HSE06 hybrid DFT gives pyrite-type ZnSe2 in Pa-3 a theoretical Eg^dir of 1.835 eV. GGA-PBE gives orthorhombic Al6 Ta1 Ti1 in Cmmm (+1.5% equibiaxial strain in (010)) an average DOS within approximately ±0.2 eV of the Fermi level of 0.325 states/eV per atom, an energy relative to the unstrained structure of 6.124 meV per atom and an average in-plane stress (σxx + σyy)/2 (tensile > 0) of 4.059 GPa. GGA-PBE gives hexagonal Bi1 Eu3 P1 in P-6m2 a net spin moment of 4.2 Bohr magnetons per atom. GGA-PBEsol gives cubic Fe1 Si1 in P2_13 (lattice parameters set to RuSi values) a net spin moment of 0.5 Bohr magnetons per atom. As measured, unstrained Fe1 Si1 (phase not stated) has a saturation moment per atom of 0.1 μB (5 K, disordered alloy, per Fe atom, magnetisation measurements). SCAN predicts that MnCo2Ge in Fm-3m has an average DOS within approximately ±0.2 eV of the Fermi level of 0.317 states/eV per atom, a ⟨vF⟩ of 5.331 10⁵ m/s, a degree of spin polarisation around EF of 85.27 % and a largest on-site spin moment of 3.189 μB. As measured, it has an ordered moment of 3.25 μB (for Mn, XMCD). PET-OMat-S+D3(BJ) (machine-learned potential) predicts that rhombohedral ordered InSe0.5S0.5 in R3m (+1.5% uniaxial strain parallel to [0001]) has an atomic volume of 28 A^3/atom. GGA-PBEsol gives hexagonal ordered NiS0.5Se0.5 in P-6m2 a lowest zone-center optical phonon frequency (negative if imaginary) of 98.02 cm^-1. GGA-PBEsol gives a sheet of PtS a lowest zone-center optical phonon frequency (negative if imaginary) of 120.6 cm^-1. r²SCAN+rVV10 gives tetragonal Si1 Te1 Zr1 in P4/nmm (+0.5% equibiaxial strain in (100)) (remark: without LO-TO splitting) a top zone-centre optical mode of 341 cm^-1. MACE-MPA-0 (machine-learned potential) gives orthorhombic Hg1 Se3 Zn2 in Immm (remark: without LO-TO splitting) a top zone-centre optical mode of 159 cm^-1. HSE06 hybrid DFT predicts that a sheet of CoCrS2I2 has a largest on-site spin moment of 3.046 μB. GGA-PBEsol predicts that TlBiBr4 in Cmmm (remark: doubtful) has an average electronic part of the relative permittivity of 5.159 and a directionally averaged long-wavelength refractive index of 2.271. GGA-PBEsol predicts that trigonal Cd1 O3 Zn2 in P3m1 has a lattice constant a of 3.314 Å, a c-axis lattice parameter of 16.50 Å, a D_calc of 6.159 g/cm3 and a mean nearest-neighbour (NN) spacing of 1.991 Å. WC predicts that 4H-ZnS in P63mc (started as P63mc (form 2)) (remark: doubtful: the k-mesh, or the interpolation on it, may be too coarse) has an E_f of -0.8 eV per atom. Experiment gives ZnS (zinc blende, F-43m) a formation enthalpy of -203 kJ/mol (298 K). GGA-PBE predicts that RuCoNiSi6 in I4mm has an average DOS within approximately ±0.2 eV of the Fermi level of 0.398 states/eV per atom. r²SCAN+D3(BJ) gives W4S5Se3 in Pm (+2% biaxial strain in the (001) plane) a lattice constant a of 5.678 Å, a b-axis lattice constant of 3.281 Å, a c-axis lattice parameter of 12.62 Å, a D_calc of 8.001 g/cm3, a mean nearest-neighbour (NN) spacing of 2.447 Å and a minimum first-shell distance around Se of 2.534 Å.